First-principles data

BEEF-vdW gives β-brass (CuZn) (Pm-3m, #221) a cell volume per atom of 13.4 A^3/atom. Measurements on CuZn (Pm-3m) find a volume of 12.77 Å³/atom (diffraction).
optB86b-vdW predicts that PbBi2S4 (Pnma, #62) has an elastic constant C33 of 86.9 GPa, an elastic constant C44 of 37.6 GPa and an elastic constant C66 of 25.5 GPa.
HSEsol predicts that tetrahedrite Cu12Sb4S13 has a cell volume per atom of 18.6 A^3/atom. As measured, it has a volume of 19.00 Å³/atom (295 K, diffraction).
r²SCANh gives β-lithium gallate (using the r²SCAN-relaxed structure) a calculated direct band gap of 4.85 eV. As measured, it has a band gap of 5.6 eV (powder, optical band gap).
PBE gives Tl2Hg3Te4 (C2/c, #15) a cell volume per atom of 35.5 A^3/atom. In the lab, it shows a volume of 31.42 Å³/atom (293 K, diffraction).
r²SCANh gives tetraindium tritelluride (In4Te3) (Pnnm, #58) a formation energy per atom of -0.43 eV/atom. In the lab, it shows a formation enthalpy of -235.5 kJ/mol (powder, 298.15 K, bomb calorimetry of the reaction with Te to InTe).
DD-RSH-CAM with spin-orbit coupling gives Rb2In2(Te4O10)(TeO3)2 (P-1) (on the r2SCAN structure) a calculated direct band gap of 5.82 eV.
r²SCAN+D3 gives B4 zinc oxide an elastic constant C33 of 222 GPa, an elastic constant C44 of 37.1 GPa and an elastic constant C66 of 39.4 GPa. Experiment gives it a C33 of 209.5 GPa (hexagonal), a C44 of 42.47 GPa (hexagonal, single crystal, 298 K) and a C66 of 44.3 GPa (hexagonal, class 6mm).
vdW-DF2 gives cubic zirconia (Fm-3m, #225) a lattice parameter along the a axis of 5.201 angstrom. Measurements on ZrO2 (Fm-3m) find a = 5.124 Å (cubic).
r²SCAN predicts that wurtzite cadmium sulfide (P63mc, #186) has an energy of cohesion of 2.82 eV/atom. When CdS (P63mc) is measured, the cohesive energy is 2.84 eV per atom (heats of formation).
PBE+D3 gives Nd4InSbS9 (P43212) a lattice parameter along the a axis of 10.061 angstrom and a cell length c of 27.819 angstrom. When it is measured, a = 10.072, c = 27.829 Å (293 K, diffraction).
B3LYP predicts that aluminum bromide (AlBr3) (P21/c, #14) (remark: it relaxed far from the starting structure) has a formation energy per atom of -1.38 eV/atom. Experiment gives it a formation enthalpy of -527.2 kJ/mol (298.15 K, evaluated thermochemical table).
optB86b-vdW gives h-holmium manganite (remark: 4f levels left out) a calculated band gap of 0.60 eV. Measurements on it find an optical gap of 1.35 eV (powder, absorption edge).
HSEsol predicts that Ti2Ag (I4/mmm, #139) has a cell volume per atom of 16.6 A^3/atom.
PBEsol predicts that copper aluminate (CuAl2O4) (Fd-3m, #227) has a lattice parameter along the a axis of 8.079 angstrom. Experiment gives CuAl2O4 (Fd-3m) a = 8.076 Å (powder XRD).
AM05 gives Bi12GeO20 (I23, #197) a cell volume per atom of 16.0 A^3/atom. In experiments on it, the volume is 15.82 Å³/atom (diffraction).
LAK predicts that clinopyroxene CaFeSi2O6 has a formation energy per atom of -2.83 eV/atom. As measured, it has a formation enthalpy of -2843.4 kJ/mol (hedenbergite, 298.15 K).
revPBE+D3 predicts that barium sulfate (BaSO4) (Pnma, #62) has a lattice parameter along the a axis of 8.921 angstrom, a b-axis lattice constant of 5.520 angstrom and a cell length c of 7.212 angstrom. In experiments on BaSO4 (Pnma), a = 8.88 Å (oP24, on the paper's own axes).
vdW-DF-cx gives TbB4 (P4/mbm) a polycrystalline shear modulus G of 147 GPa, a polycrystalline elastic modulus E of 349 GPa, a polycrystalline Poisson's ratio ν of 0.184, an elastic constant C11 of 450 GPa, an elastic constant C12 of 81.5 GPa and an elastic constant C13 of 38.2 GPa.
HSE06 gives rock-salt sodium bromide (lattice parameters and atomic positions from r2SCAN+rVV10) a calculated band gap of 5.50 eV. In experiments on it, the band gap is 7.5 eV (rock-salt, approximate).
PET-OMATPES (a learned potential that was trained on r²SCAN), at its own relaxed structure and not DFT's gives Fe2VSn (Fm-3m, #225) a cell volume per atom of 14.6 A^3/atom. Measurements on it find a volume of 13.23 Å³/atom (diffraction).
PBE predicts that lanthanum oxysulfate (La2O2(SO4)) (C2/c, #15) has a lattice parameter along the a axis of 14.494 angstrom, a b-axis lattice constant of 4.321 angstrom, a cell length c of 8.458 angstrom and a lattice angle β of 107.12 °. Experiment gives it a = 14.362, b = 4.288, c = 8.391 Å (single crystal, single-crystal diffraction, on the paper's own axes).
BEEF-vdW predicts that cubic Laves phase ZrCr2 has a cell volume per atom of 15.2 A^3/atom. As measured, it has a volume of 15.65 Å³/atom (diffraction).
MS2 gives rubidium calcium fluoride (RbCaF3) (Pm-3m, #221) a formation energy per atom of -3.43 eV/atom.